Compound	Space group	Case	Functional	Remark	Result	measured
In1 Sn2 Zn2	I4/mmm	-	LDA	without LO-TO splitting	highest-frequency Γ mode without LO–TO splitting 179 cm⁻¹	-
Ag1 Cu4 Pt3	Pmm2	-2% [010] uniaxial strain	r²SCAN	-	density of states within about 0.2 eV of the Fermi energy 0.448 states/eV per atom; strain energy 0.994 meV/atom; σ_uniaxial (tensile > 0) -1.231 GPa	-
strontium pyroniobate	Cmc2₁	-1.5% (001) biaxial strain	PBEsol	doubtful	hole effective mass (harmonic mean over directions) 1.999 m_0	-
La3Cu3Bi4	I-43d	-	PBEsol0	-	calculated Eg (direct) 1.232 eV	-
Cr1 Ta7	C2/m	-	PET-OMat-S (machine-learned potential)	-	G_Hill 39.00 GPa; Hill-averaged Young's modulus 109.5 GPa; Voigt-Reuss-Hill Poisson ratio ν_VRH 0.404; aggregate compressional wave velocity VP 3.937 km s⁻¹; S-wave velocity of the polycrystalline material 1.579 km s⁻¹; Debye characteristic temperature from elastic data 205.1 K	-
strontium thioaluminate	I422	-	LDA	-	elastic stiffness c13 24.03 GPa; elastic stiffness c33 137.6 GPa; elastic stiffness c44 29.27 GPa; Voigt-Reuss-Hill Poisson ratio ν_VRH 0.244; aggregate compressional wave velocity VP 5.432 km s⁻¹; S-wave velocity of the polycrystalline material 3.163 km s⁻¹	-
Cd2 Ta3	I4/mmm	-	MACE-MPA-0 (machine-learned potential)	doubtful: it relaxed to a cell whose proportions differ from the given one's by over 8%	average volume per atom 19.3 Å³ per atom	-
Co6 Ge6 Ti1	P6/mmm	-2% [112̄0] uniaxial strain	PBEsol	-	average volume per atom 12.3 Å³ per atom	-
LuNiC2	P4/nmm	-	r²SCAN	-	elastic stiffness c33 401.4 GPa; elastic stiffness c44 79.26 GPa; Voigt-Reuss-Hill Poisson ratio ν_VRH 0.273; aggregate compressional wave velocity VP 5.777 km s⁻¹; S-wave velocity of the polycrystalline material 3.230 km s⁻¹; Debye characteristic temperature from elastic data 483.4 K	LuNiC2 (monoclinic CDW superstructure, Cm): Debye temperature = 500 K (single crystal, calorimetric, low temperature specific heat)
ordered Ta₀.₆₂₅Nb₀.₃₇₅	P4/mmm	(001) plane strained biaxially by +1.5%, remaining dimensions unchanged	PBEsol	-	calculated band gap Eg 0.00 eV	-
Cu4 Ni3	R3m	-	PBEsol	-	net magnetic moment μ 0.09 Bohr magnetons per atom	-
chromium diarsenide	C2/m	-	HSE06	-	density of states within about 0.2 eV of the Fermi energy 0.145 states/eV per atom	-